{"compound": "NaAgTe", "space_group": "Cmme, orthorhombic", "method": "PET-MAD-S 1.6+D3(BJ) (machine-learned potential)", "remark": "without LO-TO splitting", "highest-frequency Γ mode without LO–TO splitting [1/cm]": 208}
{"compound": "ordered Nb₀.₇₅Ta₀.₂₅", "space_group": "Fm3̄m, cubic", "method": "PBEsol", "remark": "doubtful: two programs disagree under PBEsol", "λep": 1.187}
{"compound": "BaSrNBr", "space_group": "R3m, rhombohedral", "method": "HSE06", "V/N [A^3/atom]": 26.5}
{"compound": "Cu₇In", "space_group": "Fm3̄m, cubic", "method": "HSE06", "formation energy from the elements [eV/atom]": 0.00}
{"compound": "CaRhP", "space_group": "P6₃/mmc, hexagonal", "system": "at the lattice parameters of CaAuP", "method": "PBEsol", "total magnetic moment per atom [Bohr magnetons per atom]": 0.00}
{"compound": "calcium magnesium silicide", "space_group": "Pnma, orthorhombic", "method": "LDA", "V/N [A^3/atom]": 21.6, "experiment": "volume = 22.93 Å³/atom (296 K, diffraction)"}
{"compound": "Ga₆P₂AsSb₃", "space_group": "P3m1, trigonal", "system": "uniaxial strain ε = +2.4% along [0001]", "method": "r²SCAN+SOC", "V/N [A^3/atom]": 25.2}
{"compound": "SrHgSn", "space_group": "P6₃mc, hexagonal", "method": "HSE06", "lowest zone-center optical phonon frequency (negative if imaginary) [1/cm]": 47.81}
{"compound": "CuPt-ordered In₀.₅Ga₀.₅As", "method": "r2SCAN", "total energy with respect to the P3m1 structure [meV atom⁻¹]": -10.35}
{"compound": "TaRuAl", "space_group": "P6̄2m, hexagonal", "method": "HSE06", "remark": "doubtful: it includes the strain energy of another functional's geometry", "formation energy from the elements [eV/atom]": -0.61}
{"compound": "CdI2-type palladium ditelluride", "system": "uniaxial strain ε = +1% along [112̄0]", "method": "WC", "theoretical energy band gap [eV]": 0.00, "experiment": "unstrained PdTe2 (C6, P-3m1): band gap = 0 eV (a metal, no gap)"}
{"compound": "Ti2NbAu", "space_group": "Fm-3m", "method": "WC+SOC", "DOS near EF (about ±0.2 eV) [states/eV per atom]": 0.704, "average band velocity magnitude at EF [10⁵ m/s]": 2.562}